Simulation summary

Mo<sub>2</sub>S<sub>3</sub>Se in No. 6, two-dimensional structure, layer number N = 1 | SCAN (remark: doubtful) | electron affinity 4.5 eV
SnRhLa in No. 189 | DFT-PBEsol | E<sub>f</sub> -0.9 eV per atom
Si2CGe in P-4m2 | DFT-PBEsol | electronic DOS in a window of about ±0.2 eV centered on the Fermi energy 0.131 states/eV per atom
MoWO<sub>6</sub> in No. 31, two-dimensional structure, 2-layer | vdW-DF2 | calculated smallest valence-to-conduction band gap at the same k-point 2.079 eV
Al<sub>4</sub>As<sub>3</sub>Sb in No. 25, substitutional Bi on the Sb site, site fraction 1/4 | HSE06@PBE | calculated largest spacing between adjacent energy levels near the Fermi level 1.371 eV | calculated E<sub>LUMO</sub> − E<sub>HOMO</sub> 1.371 eV
TiHfSi<sub>2</sub> in No. 11, (010) facet, 3.7 Å thick film | DFT-r2SCAN (remark: doubtful: it includes the strain energy of another functional's geometry) | surface energy 2.0 J/m^2
PbSiGe<sub>2</sub> in No. 31, (100) facet, 4.2 Å thick film | DFT-PBE | surface energy 0.6 J/m^2
Ta<sub>2</sub>O<sub>5</sub> in No. 65 | PBE+rVV10L (remark: doubtful: it includes the strain energy of another functional's geometry) | E<sub>f</sub> -2.9 eV per atom [experiment: Ta2O5 (phase not stated): formation enthalpy = -486 kcal/mol (298 K)]
TiO2 in I4/mmm | DFT (LDA) | lattice parameter along the a axis 8.587 Å | c lattice constant 3.746 Å
NbHfS<sub>4</sub> in No. 10, two-dimensional structure, 2-layer | DFT-PBE | work function 5.4 eV
MgPbSeTe in R3m, neutral Se-on-Pb antisite, 28-atom cell, from the pure elements | DFT-PBE (remark: doubtful) | E<sub>form</sub> 2.0 eV
Ga4As3P in P-43m | MACE-MPA-0 (machine-learned potential) | bulk modulus B 71 GPa
NiFe<sub>5</sub> in No. 65, (010) facet, 18.1 Å thick film | DFT (LDA) | magnetic moment per atom 2.2 Bohr magnetons per atom
α-Ga<sub>4</sub>GeO<sub>8</sub>, neutral vacant Ga site (6-fold site), 26-site supercell | DFT-PBEsol | total spin magnetic moment of the cell 3 μ_B | largest on-site spin moment 0.541 μ_B
rock-salt PbTe in No. 225, (001) facet, 9.8 Å thick film | DFT-PBEsol | surface energy 0.3 J/m^2
WMoTe4, sheet | DFT-r2SCAN | electronic DOS in a window of about ±0.4 eV centered on the Fermi energy 0.200 states/eV per atom
NiTiSi<sub>2</sub> in No. 123, neutral vacant Ti site, 32-site supercell | DFT (LDA) | electronic DOS in a window of about ±0.4 eV centered on the Fermi energy 0.519 states/eV per atom
cubic SnSrO<sub>3</sub> in No. 221 | PBE0@PBE | calculated VBM–CBM gap 3.8 eV [experiment: SnSrO3 (perovskite, Pnma): optical gap = 4.06 eV]
NiTiGe in No. 62 | DFT-PBE | E<sub>f</sub> -0.7 eV per atom
monoclinic ZrO<sub>2</sub> | SevenNet-l3i5 (machine-learned potential) | mean atomic volume 12 Å³ per atom [experiment: volume = 11.73 Å³/atom (298 K, diffraction)]
CuPt-ordered GaAlAs<sub>2</sub> in No. 160, (11-20) facet, 6.0 Å thick film | DFT-PBE | ionization energy 5.2 eV
neighborite (MgNaF<sub>3</sub>) | DFT-PBEsol | mean atomic volume 11 Å³ per atom [experiment: volume = 11.27 Å³/atom (275 K, diffraction)]
NiCs<sub>2</sub>O<sub>2</sub> in No. 139, (110) facet, 9.2 Å thick film | PBE+U | magnetic moment per atom 0.4 Bohr magnetons per atom
Ni<sub>8</sub>PtMn<sub>3</sub> in No. 123, substitutional Co on the Ni site (site 2 of 3), doped with 6.25% cobalt | DFT-PBE | lattice parameter along the a axis 3.620 Å | c lattice constant 10.82 Å | avg. dopant–NN distance (12 neighbors) 2.534 Å | volume change per atom -0.046 %
PtIrSi<sub>2</sub> in No. 31 | PET-MAD-S 1.6 (machine-learned potential) | Hill shear modulus 101.7 GPa | modulus of elasticity (Hill average) 256.9 GPa
Cu2Sb-type MnAlGe in P4/nmm, (100) surface, 3.8 Å film | DFT-PBE | magnetic moment per atom 1.0 Bohr magnetons per atom
beta-Ni<sub>2</sub>ThP<sub>2</sub>, (100) facet, 4.1 Å thick film | DFT-r2SCAN | calculated VBM–CBM gap 0.0 eV
SnTiSSe<sub>3</sub> in No. 8 | PBE+D3(BJ) | E<sub>f</sub> -0.7 eV per atom
Ga<sub>2</sub>NiS<sub>4</sub> in No. 12, neutral vacant Ga site, 28-site supercell | DFT (LDA) (remark: doubtful) | total spin magnetic moment of the cell 1 μ_B | largest on-site spin moment 0.847 μ_B
Sn3Ge2 in P4/mbm | PET-MAD-S 1.6 (machine-learned potential) | mean atomic volume 24 Å³ per atom
InAlSb2 in R3m, Pb substituting for Al, 1 in 7 | DFT-r2SCAN | calculated largest spacing between adjacent energy levels near the Fermi level 0.268 eV | calculated E<sub>LUMO</sub> − E<sub>HOMO</sub> 0.000 eV
Ga4As3Sb in R3m, Si substituting for As (site 2 of 3), 1 in 12 | DFT-r2SCAN | lattice parameter along the a axis 4.075 Å | c lattice constant 40.28 Å | avg. dopant–NN distance (4 neighbors) 2.389 Å | volume change per atom -0.528 %